La1 Ni3 Zn2 [#63] by MACE-MPA-0 (machine-learned potential) -> mean atomic volume 16.7 Å³ per atom
Ag1 Al1 Mg2 Se4 [#121] by DFT-PBEsol -> stiffness matrix element C33 63.93 GPa, stiffness matrix element C44 22.13 GPa, Poisson's ratio (Voigt–Reuss–Hill average) 0.363, aggregate compressional wave velocity V<sub>P</sub> 4.276 km s⁻¹, transverse wave speed c<sub>T</sub> in a polycrystalline solid 1.981 km s⁻¹, Debye temperature from elastic wave velocities 226.9 K
Ba4 Ga1 [#87] by DFT (r2SCAN) -> average DOS within approximately ±0.2 eV of the Fermi level 0.827 states/eV per atom
(110)-oriented Au1 Ir2 Zn3 surface [#123], slab thickness = 8.7 Å by r2SCAN+SOC (remark: doubtful: it includes the strain energy of another functional's geometry) -> surface energy γ 1.57 J m⁻²
(100)-oriented Co1 F3 Na1 surface [#62], slab thickness = 5.6 Å by r2SCAN+rVV10 (remark: not the ground state) -> magnetic moment per atom 0.60 μ_B/atom
Au1 Ta1 [#123] by DFT-PBEsol -> mean atomic volume 17.0 Å³ per atom
Au1 La1 S1 Te1 [#166] by rVV10 -> mean atomic volume 29.4 Å³ per atom
CdHg3ZnTe5 [R3m], (11-20) surface, 4.5 Å film by DFT-PBEsol -> electron affinity (EA) 3.55 eV
RbNa2Cu3P2 [R-3m], neutral P vacancy, 32-atom cell, from the pure elements by hybrid DFT (HSE06) (remark: doubtful: it includes the strain energy of another functional's geometry) -> formation energy E<sub>f</sub> 3.35 eV
Cd2 Cs1 P2 Rb1 [#12] by PET-OMat-S (machine-learned potential) -> mean atomic volume 32.5 Å³ per atom
(11-20)-oriented K1 Sc1 Se1 Te1 surface [#160], slab thickness = 8.2 Å by PET-OMAD-S+D3(BJ) (machine-learned potential) -> surface energy γ 0.72 J m⁻²
CuSiO3 [P21/m], Ni substituting for Cu, 1 in 6 by B1WC (remark: not the ground state; doubtful: the run may have ended in a false, metastable or unconverged electronic or spin state) -> theoretical widest DOS gap near the Fermi level E<sub>F</sub> 2.801 eV, theoretical occupied-unoccupied gap 2.801 eV, net magnetic moment of the simulation cell (spin only) 5 Bohr magnetons, maximum site-projected spin moment 0.713 Bohr magnetons; vs lab value: undoped CuSiO3 (dehydrated dioptase, R-3): band gap = 3.52 eV (powder, 300 K, UV-VIS reflectance)
(100)-oriented Fe3 Ir1 surface [#59], slab thickness = 4.0 Å by hybrid DFT (HSE06) -> magnetic moment per atom 2.59 μ_B/atom
Ga2 In1 O6 Sc1 [#8], nitrogen at the oxygen position (next to 3 Ga), 1 out of 18 by r2SCAN+D3(BJ)-ATM -> substitutional energy 4.41 eV
Hf2 Sn3 Ti3 Zr1 [#38] by MS-B86bl -> average DOS within approximately ±0.4 eV of the Fermi level 0.693 states/eV per atom, mixing enthalpy with respect to P-62m ZrTiSn and P-62m HfTiSn 0.636 meV/atom
Au1 In2 [#140] by HSE03 -> theoretical E<sub>g</sub> 0.00 eV; vs lab value: Au1 In2 (Fm-3m): band gap = 0 eV (a metal, no gap)